DFT results

r²SCAN predicts that ScV$_{2}$Mn$_{6}$Ge$_{4}$ (P6/mmm, No. 191) has a ρ of 6.89 g/cm³, a formation energy with respect to competing phases of 172 meV/atom, a cohesive energy per atom of 3.89 eV per atom and a DOS at the Fermi level of 0.31 per eV per atom.

r²SCAN predicts that Ni3Sn (Fm-3m) has a ρ of 9.71 g/cm³, a formation energy with respect to competing phases of 56 meV/atom, a cohesive energy per atom of 4.38 eV per atom and a DOS at the Fermi level of 0.65 per eV per atom.

r2SCAN+rVV10 predicts that Gd$_{2}$NiSb$_{4}$ (P$\bar{4}$m2, No. 115) has a charge-current spin polarization P$_{j}$ (majority spin positive) of 0.0 %.

r²SCAN predicts that EuAu (Pnma) has a ρ of 10.68 g/cm³, a formation energy with respect to competing phases of -47 meV/atom, a cohesive energy per atom of 3.67 eV per atom and a DOS at the Fermi level of 0.70 per eV per atom.

PBE gives NaMnO$_{2}$ (sodium manganese dioxide) (P2$_{1}$/c, No. 14) a maximum local magnetic moment of 3.09 Bohr magnetons, a magnetic polarization J of 0.00 T and an energy of the lowest non-ferromagnetic order relative to the ferromagnetic state of -71 meV per magnetic atom. Measurements on NaMnO2 (C2/m) find an ordered moment of 2.92 μB (for Mn).

the free ion's multiplets predicts that Sm$_{2}$O$_{3}$ (samarium oxide) (C2/m, No. 12) has a μ$_{eff}$ (free f ion, 300 K) of 1.6 Bohr magnetons.

r²SCAN predicts that Li$_{2}$YScO$_{4}$ (P4$_{1}$22, No. 91) has an atomic volume of 11.4 A^3/atom.

PBE predicts that SrTaO2N (P4/mbm) has an atomic volume of 13.2 A^3/atom.

r²SCAN predicts that rutile cobalt(II) fluoride has a maximum local magnetic moment of 2.59 Bohr magnetons, a magnetic polarization J of 0.00 T and an energy of the lowest non-ferromagnetic order relative to the ferromagnetic state of -16 meV per magnetic atom. As measured, CoF2 (P42/mnm) has an ordered moment of 2.57 μB (rutile, powder, for Co, neutron diffraction).

r²SCAN predicts that Cs$_{2}$CoF$_{6}$ (cesium hexafluorocobaltate(IV)) (Fm$\bar{3}$m, No. 225) has an atomic volume of 19.6 A^3/atom. Experiment gives it a volume of 19.68 Å³/atom (diffraction).

r²SCAN gives LaIrGe (Pnma, No. 62) (no spin) a bulk modulus of 112 GPa.

r2SCAN+U predicts that CuIn2TiO6 (P21/c) has a ρ of 6.55 g/cm³ and a formation energy with respect to competing phases of 76 meV/atom.

PBE gives KSbF$_{6}$ (potassium hexafluoroantimonate) (Cmcm, No. 63) an atomic volume of 27.5 A^3/atom.

HSE06 predicts that KLiBi$_{2}$Te$_{4}$ (R$\bar{3}$m, No. 166) has an atomic volume of 33.1 A^3/atom.

r2SCAN+rVV10 gives RuBr$_{3}$ (ruthenium(III) bromide) (Pmmn, No. 59) a ρ of 5.35 g/cm³, a formation energy with respect to competing phases of -84 meV/atom and a cohesive energy per atom of 3.19 eV per atom. Measurements on it find a density of 5.34 g/cm³ (single crystal, X-ray density).

r²SCAN gives Ni4GeSi3 (Pm) a total magnetic moment per atom of 0.00 μB per atom.

r2SCAN+U predicts that Mn$_{2}$FeO$_{3}$F (R$\bar{3}$m, No. 166) has a total magnetic moment per atom of 0.71 μB per atom.

r2SCAN+rVV10 predicts that Rb$_{2}$CdCl$_{4}$ (rubidium tetrachlorocadmate) (I4/mmm, No. 139) has a total magnetic moment per atom of 0.00 μB per atom.

HSE06 predicts that LiTaOF$_{4}$ (I$\bar{4}$, No. 82) has a calculated energy gap of 6.12 eV.

r²SCAN gives Ca$_{3}$Bi$_{2}$Sb (P6$_{3}$/mcm, No. 193) an atomic volume of 34.0 A^3/atom.

HSE06 predicts that CaMgMo$_{2}$N$_{4}$ (P$\bar{3}$m1, No. 164) has a calculated minimum direct energy gap of 1.94 eV.

PBE predicts that YCuIn (P$\bar{6}$2m, No. 189) has a total magnetic moment per atom of 0.00 μB per atom.

HSE06 gives ZnSnP$_{2}$ (zinc tin phosphide) (Pmc2$_{1}$, No. 26) a calculated energy gap of 1.41 eV. When ZnSnP2 (chalcopyrite, I-42d) is measured, the band gap is 1.66 eV (at Γ).

r2SCAN+rVV10 gives SiAs$_{2}$ (silicon diarsenide) (Fmm2, No. 42) a ρ of 4.53 g/cm³, a formation energy with respect to competing phases of 132 meV/atom, a cohesive energy per atom of 3.62 eV per atom and a DOS at the Fermi level of 0.14 per eV per atom. When SiAs2 (Pbam) is measured, the density is 4.3 g/cm³.